Q: What does PBE give for TlCr2 [I4/mmm] (+1.5% [001] uniaxial strain) (remark: without LO-TO splitting)?
A: The highest-frequency Γ mode without LO–TO splitting is 329 1/cm.

Q: What does PET-OMat-S+D3(BJ) (machine-learned potential) give for HgCdSeTe [Pmm2] (remark: without LO-TO splitting)?
A: The highest-frequency Γ mode without LO–TO splitting is 172 1/cm.

Task: estimate the PBE result for Sn2GeSi [P3m1] (+1.5% biaxial strain in the (0001) plane, other dimensions held) (remark: without LO-TO splitting).
Answer: highest-frequency Γ mode without LO–TO splitting 311 1/cm

Task: estimate the SevenNet-l3i5 (machine-learned potential) result for Al3P3N8 [P-6] (remark: without LO-TO splitting).
Answer: highest-frequency Γ mode without LO–TO splitting 1112 1/cm

Task: estimate the rigid-ion Morse (force field) result for MgNi2O3 [P-3m1] (-2% biaxial strain in the (0001) plane) (remark: without LO-TO splitting).
Answer: highest-frequency Γ mode without LO–TO splitting 737 1/cm

Q: What does MACE-MPA-0 (machine-learned potential) give for TiNi2Al [Fm-3m] (remark: without LO-TO splitting)?
A: The highest-frequency Γ mode without LO–TO splitting is 289 1/cm.

Task: estimate the PBEsol result for CaMgZn4As4 [P2/m] (remark: without LO-TO splitting).
Answer: highest-frequency Γ mode without LO–TO splitting 232 1/cm

Q: What does PBEsol give for ZrTa [Cmmm] (remark: without LO-TO splitting)?
A: The highest-frequency Γ mode without LO–TO splitting is 125 1/cm.

Task: estimate the PET-MAD-S 1.6+D3(BJ) (machine-learned potential) result for Ga3AlN4 [P-43m] (+1.6% biaxial strain in the (001) plane, other dimensions held) (remark: without LO-TO splitting).
Answer: highest-frequency Γ mode without LO–TO splitting 694 1/cm

Task: estimate the MACE-MPA-0 (machine-learned potential) result for Sn3SrBa2O9 [P-3m1] (remark: without LO-TO splitting).
Answer: highest-frequency Γ mode without LO–TO splitting 710 1/cm

Task: estimate the CHGNet 0.3.0 (machine-learned potential) result for SrBaHf2O6 [P4/mmm] (remark: without LO-TO splitting).
Answer: highest-frequency Γ mode without LO–TO splitting 701 1/cm

Q: What does MEAM (force field) give for Co7Mn [P4/mmm] (remark: without LO-TO splitting)?
A: The highest-frequency Γ mode without LO–TO splitting is 262 1/cm.

Q: What does PET-OMAD-S (machine-learned potential) give for MoTiCN [P3m1] (remark: without LO-TO splitting)?
A: The highest-frequency Γ mode without LO–TO splitting is 726 1/cm.

Q: What does MACE-MPA-0 (machine-learned potential) give for ScLuSi2O7 [C2] (remark: without LO-TO splitting)?
A: The highest-frequency Γ mode without LO–TO splitting is 1064 1/cm.

Q: What does PET-MAD-S 1.6 (machine-learned potential) give for Zn3Be2SeTe4 [Imm2] (remark: without LO-TO splitting)?
A: The highest-frequency Γ mode without LO–TO splitting is 482 1/cm.

Task: estimate the SevenNet-0+D3(BJ) (machine-learned potential) result for MgNaAs [P4/nmm] ((001) plane strained biaxially by +2.4%) (remark: without LO-TO splitting).
Answer: highest-frequency Γ mode without LO–TO splitting 280 1/cm

Q: What does r2SCAN+rVV10 give for ordered Sn0.5Ge0.5O [P4/nmm] ((001) plane strained biaxially by +1.5%) (remark: without LO-TO splitting)?
A: The highest-frequency Γ mode without LO–TO splitting is 541 1/cm.

Task: estimate the r2SCAN result for zuktamrurite (FeP2) (remark: without LO-TO splitting).
Answer: highest-frequency Γ mode without LO–TO splitting 497 1/cm

Task: estimate the PBEsol result for AlB2-type TiB2 [P6/mmm] ((11-20) plane strained biaxially by -3%) (remark: without LO-TO splitting).
Answer: highest-frequency Γ mode without LO–TO splitting 980 1/cm

Q: What does PBE give for ordered AlAs0.5Sb0.5 [R3m] (uniaxial strain ∥ [11-20]: +3%, transverse dimensions constant) (remark: without LO-TO splitting)?
A: The highest-frequency Γ mode without LO–TO splitting is 337 1/cm.

Q: What does MACE-MPA-0 (machine-learned potential) give for rutile GeO2 [P42/mnm] ((001) plane strained biaxially by +2.4%) (remark: without LO-TO splitting)?
A: The highest-frequency Γ mode without LO–TO splitting is 741 1/cm.
Experimentally, unstrained GeO2 (rutile-type, P42/mnm) has a highest zone-centre phonon of 873 cm⁻¹ (300 K, micro-Raman spectroscopy).

Task: estimate the MACE-MPA-0 (machine-learned potential) result for Cu2O [Pn-3m] (uniaxial strain ∥ [110]: +4.5%, transverse dimensions constant) (remark: without LO-TO splitting).
Answer: highest-frequency Γ mode without LO–TO splitting 550 1/cm
Experimentally, unstrained Cu2O (cuprite, Pn-3m) has a highest zone-centre phonon of 605 cm⁻¹ (single crystal, infrared reflectance with Kramers-Kronig transformation).

Task: estimate the PET-OMAD-S (machine-learned potential) result for TiMoN2 [P-3m1] (remark: without LO-TO splitting).
Answer: highest-frequency Γ mode without LO–TO splitting 587 1/cm

Q: What does GFN1-xTB (tight binding) give for Ga2InAs3 [I-4m2] ((001) plane strained biaxially by -1.2%) (remark: without LO-TO splitting)?
A: The highest-frequency Γ mode without LO–TO splitting is 242 1/cm.